First-principles data

1. CaPbTi2O6 (P4mm), pressure: 2.5 GPa: DFT (PBE) lattice constant a 3.867 Å, lattice constant c 8.271 Å, density 5.895 g/cm³, mean distance to the nearest neighbour 1.999 Å, shortest distance from Ca to its first shell of neighbours 2.412 Å, longest distance from Ca to its first shell of neighbours 2.412 Å
2. AlB2N2P (Cm), under uniaxial strain of -0.5% in the [001] direction: PBE+D3(BJ) lattice constant a 10.82 Å, lattice constant b 2.903 Å, lattice constant c 4.824 Å, density 2.380 g/cm³, mean distance to the nearest neighbour 1.591 Å, shortest distance from Al to its first shell of neighbours 1.792 Å
3. In3AlN4 (Pm): r2SCAN meta-GGA lattice constant a 5.557 Å, lattice constant b 3.418 Å, lattice constant c 5.973 Å, density 6.256 g/cm³, mean distance to the nearest neighbour 2.021 Å, β of the conventional cell 90.24 °
4. GaB5N4P2 (Amm2): PBE+D3(BJ) lattice constant a 6.728 Å, lattice constant b 2.825 Å, lattice constant c 15.15 Å, density 2.787 g/cm³, mean distance to the nearest neighbour 1.561 Å, shortest distance from N to its first shell of neighbours 1.386 Å
5. Cd3S2Se (P3m1): DFT (PBEsol) lattice constant a 4.175 Å, lattice constant c 20.43 Å, density 5.172 g/cm³, mean distance to the nearest neighbour 2.537 Å, shortest distance from S to its first shell of neighbours 2.518 Å, longest distance from S to its first shell of neighbours 2.535 Å
6. beta-FeP4, (001)-plane biaxial strain: -1.5%: DFT (PBEsol) lattice constant a 4.938 Å, lattice constant b 10.15 Å, lattice constant c 11.03 Å, density 4.316 g/cm³, mean distance to the nearest neighbour 2.158 Å, shortest distance from Fe to its first shell of neighbours 2.133 Å [measured: FeP4 (C2/c): a = 5.054, b = 10.407, c = 11.069 Å (crystal structure determination, on the paper's own axes); unstrained FeP4 (monoclinic, P21/c): density 4.133 g/cm³]
7. B20 NiSi (P2_13): DFT (PBEsol) lattice constant a 4.469 Å, density 6.457 g/cm³, mean distance to the nearest neighbour 2.342 Å, shortest distance from Ni to another atom 2.342 Å [measured: NiSi (B31 (MnP type), Pnma): density 5.86 g/cm³]
8. WMoTe4, 2D sheet: DFT (PBEsol) lattice constant a 3.421 Å, lattice constant b 6.263 Å, mean distance to the nearest neighbour 2.726 Å, height between the outermost atoms 4.144 Å, shortest distance from Te to its first shell of neighbours 2.687 Å, longest distance from Te to its first shell of neighbours 2.806 Å